Simulation summary

CrIrTe in Cmcm, P = 6 GPa
functional: MN12-SX
theoretical band gap Eg: 0.0 eV

beta-GaS, -1.5% uniaxial strain parallel to [11-20]
functional: r2SCAN+D3(BJ)
hole conductivity effective mass (directional harmonic mean): 0.483 mₑ
E_strain: 1.920 meV per atom
uniaxial stress (tension positive): -1.840 GPa

SrTiO3 in P4mm
functional: DFT (LDA)
remark: doubtful
formation energy per atom: -3.7 eV/atom
observed: SrTiO3 (perovskite, Pm-3m): formation enthalpy = -1653 kJ/mol (galvanic cell measurements)

Sc3TiPd12 in P-3m1
functional: DFT-PBEsol
remark: without LO-TO splitting
ω_max(Γ): 233 cm⁻¹

LaPtAu2 in C2/c, +2.4% strain along the [100] axis, no transverse cell relaxation
functional: MACE-MPA-0 (machine-learned potential)
E_strain: 4.750 meV per atom
uniaxial stress (tension positive): 2.763 GPa

C2H6Ca in P21/c
functional: HSE06+D3(BJ)
theoretical band gap Eg: 4.6 eV

ZrNi2P2 in I4/mmm
functional: DFT-r2SCAN
R at 589 nm: 52.22 %
index of refraction at 589 nm: 3.062
extinction coefficient k at 589 nm: 3.022
index of refraction at 193 nm: 2.147
extinction coefficient k at 193 nm: 2.318

PbCd3S4 in Pm, +1.5% biaxial strain in the (001) plane
functional: DFT-PBEsol
hole conductivity effective mass (directional harmonic mean): 0.854 mₑ
E_strain: 2.219 meV per atom
average in-plane stress (tensile positive): 0.941 GPa

MnCoHfSi2 in I-4m2
functional: DFT-PBEsol
formation energy per atom: -0.7 eV/atom

K2Au2SnTe4 in C222
functional: DFT-HSE06
theoretical band gap Eg: 0.7 eV

CoPt in P4/nmm
functional: DFT-r2SCAN
second-order elastic constant C12: 110.1 GPa
second-order elastic constant C13: 211.5 GPa
second-order elastic constant C33: 311.1 GPa
second-order elastic constant C44: 114.3 GPa
maximum site-projected spin moment: 2.120 Bohr magnetons
orbital moment m_orb of the most strongly magnetic element: 0.066 Bohr magnetons
observed: CoPt (P4/mmm): ordered moment = 1.7 μB (powder, for Co, neutron diffraction)

Ru3Co3Ni in I4mm, -1.5% biaxial strain parallel to (001)
functional: DFT-r2SCAN
net magnetic moment μ: 1.2 μ_B/atom

La2AsSe in P4/mmm
functional: DFT-r2SCAN
DOS near EF (about ±0.4 eV): 0.405 states/eV per atom
relative energy E_rel (reference: Pmmn ordering): 3.136 meV per atom

Sc4CoCu3 in P4/mmm, -1.2% biaxial strain parallel to (001)
functional: DFT-r2SCAN
remark: doubtful
net magnetic moment μ: 0.1 μ_B/atom

rock-salt RbCl
functional: DFT-r2SCAN
G_VRH: 8.37 GPa
Hill-averaged Young's modulus: 21.55 GPa
second-order elastic constant C11: 40.69 GPa
second-order elastic constant C12: 5.04 GPa
second-order elastic constant C44: 4.77 GPa
observed: shear modulus = 7.5 GPa (cubic, polycrystal, 293 K), Young's modulus = 19 GPa (polycrystal, 298 K), C11 = 36.24 GPa (cubic, single crystal, 300 K), C12 = 6.45 GPa (300 K), C44 = 4.78 GPa (300 K)

Zr5PtFe4 in P4/mmm, no spin
functional: DFT-PBEsol
theoretical band gap Eg: 0.0 eV

Y2O2Te in I4/mmm, +1% biaxial strain parallel to (110)
functional: DFT-r2SCAN
remark: without LO-TO splitting
ω_max(Γ): 519 cm⁻¹

C4H5NO4Se in P-1, +2.4% uniaxial strain parallel to [010]
functional: rVV10
theoretical band gap Eg: 2.4 eV

CaNi3O4 in Pm-3n
functional: OFR2
DOS near EF (about ±0.4 eV): 0.329 states/eV per atom

BaCuAsF in P4/nmm
functional: PET-MAD-S 1.6 (machine-learned potential)
lowest optical phonon frequency at Γ (imaginary shown as negative): -54.75 cm⁻¹

CoSnAl2 in Cmcm, in the CoGaAl2 lattice
functional: DFT (LDA)
theoretical band gap Eg: 0.0 eV

CsKGe2P2 in P3m1
functional: SCAN0
lowest photon energy hν with α ≥ 10 μm⁻¹: 2.953 eV
R at 589 nm: 25.68 %
index of refraction at 589 nm: 3.053
extinction coefficient k at 589 nm: 0.056
index of refraction at 193 nm: 1.700
extinction coefficient k at 193 nm: 2.223

Fe2Co2Al3Si in P4/mmm, +2% strain along the [001] axis, no transverse cell relaxation
functional: DFT-PBEsol
net magnetic moment μ: 0.1 μ_B/atom

Ga2PN in Amm2
functional: mTASK
median optical transition energy E_med: 5.840 eV